DFT results

CuBaSeF in P4/nmm, geometry optimized with r2SCAN
functional: r2SCANh
calculated least direct gap: 2.42 eV
measured: band gap 3.0 eV (P4/nmm, 298 K, bulk, undoped)

AlB2-type CrB2 in P6/mmm
functional: vdW-DF2
bulk modulus: 223 GPa
measured: bulk modulus 240.2 GPa (single crystal, 300 K, rectangular parallelepiped resonance)

VCeO4 in I4_1/amd
functional: DFT (PBEsol)
magnetic moment: 0.17 μB/atom

brucite MgO2H2
functional: B3LYP
remark: the highest of several in any direction
LO phonon at Γ: 3883 cm⁻¹

CeNaP2Se6 in P2_1/c
functional: DFT (PBE)
volume: 26.6 Å³/atom
measured: volume 25.52 Å³/atom (293 K, diffraction)

cubic perovskite IrBaO3
functional: optB86b-vdW
volume: 13.1 Å³/atom
measured: volume 13.79 Å³/atom (diffraction)

Fe3Al2Si4 in Cmcm
functional: r2SCAN meta-GGA
formation energy: -0.25 eV/atom

Ta2Rb3AsS11 in Cc
functional: HSE06+D3
volume: 24.6 Å³/atom
measured: volume 25.67 Å³/atom (100 K, diffraction)

foordite (Nb2SnO6)
functional: PBE+D3
volume: 13.1 Å³/atom
measured: volume 12.87 Å³/atom (diffraction)

Be4B in P4/nmm
functional: r2SCANh
formation energy: -0.01 eV/atom
measured: formation enthalpy -18.8 kcal/mol (298 K)

CdEuGeS4 in Ama2
functional: r2SCAN meta-GGA
spin moment of Eu: 6.82 μB

wolframite TaInO4 in P2/c
functional: vdW-DF-cx
isotropic shear modulus: 70.5 GPa
isotropic Young's modulus: 187 GPa
isotropic Poisson's ratio: 0.325
elastic constant C11: 253 GPa
elastic constant C12: 151 GPa
elastic constant C13: 148 GPa

scheelite-type WPbO4
functional: HSEsol
formation energy: -1.91 eV/atom
measured: formation enthalpy -268.1 kcal/mol, or -1.938 eV/atom (stolzite)

stephanite (Ag5SbS4)
functional: r2SCAN+rVV10, corrected for spin-orbit coupling
calculated least direct gap: 1.00 eV
measured: band gap 1.6 eV (stephanite)

spinel-type K2CdC4N4
functional: revPBE+D3
lattice constant a: 13.046 Å
measured: a = 12.84 Å (spinel)

olivine ZnTm2S4
functional: revPBE
lattice constant a: 13.504 Å
lattice constant b: 7.857 Å
lattice constant c: 6.337 Å
measured: a = 13.308, b = 7.769, c = 6.285 Å (diffraction, on the paper's own axes)

wurtzite GaN
functional: r2SCAN+D4
calculated least direct gap: 2.42 eV
measured: band gap 3.4 eV (wurtzite, at Γ)

MgB4 in Pnma
functional: r2SCAN meta-GGA
lattice constant a: 5.484 Å
lattice constant b: 4.380 Å
lattice constant c: 7.398 Å
measured: a = 5.464, b = 4.428, c = 7.472 Å (diffraction, on the paper's own axes)

rock-salt NaBr
functional: HSE06+D3
Debye temperature: 237 K
measured: Debye temperature 224 K (NaCl structure, 298 K, from elastic constants)

rock-salt CoO in Fm-3m
functional: BLYP
remark: in its own antiferromagnetic order
magnetic moment: 0.00 μB/atom

BeAlSiO5H in P2_1/c
functional: RPBE
bulk modulus: 136 GPa
measured: bulk modulus 159 GPa (euclase, single crystal, isothermal, pressure derivative assumed 4, static compression)

Na2Ti2Sb2O in I4/mmm
functional: HSE06+D3
formation energy: -1.23 eV/atom

rock-salt ZrC
functional: r2SCANh
calculated band gap: 0.00 eV

CrSi in P2_13
functional: vdW-DF-cx
spin moment of Cr: 0.00 μB